DFT results

Ca$_4$Bi$_2$O in I4/mmm by DFT-LDA => atomic volume 24.9 A^3/atom
inverse perovskite Ti$_3$InC by SevenNet-l3i5 (machine-learned potential) => atomic volume 15.3 A^3/atom
cobalt metal in Fm$\bar{3}$m, fcc (A1) input geometry by DFT (PBEsol) => ρ 9.380 g/cm³, avg. NN distance r$_{NN}$ 2.453 Å, a 3.469 Å, min. NN distance for Co 2.453 Å [measured: density = 8.8 g/cm³ (fcc, 298 K), a = 3.544 Å (diffraction)]
InGaPAs in R3m by SevenNet-0 (machine-learned potential) => ΔE$_f$ -0.26 eV per atom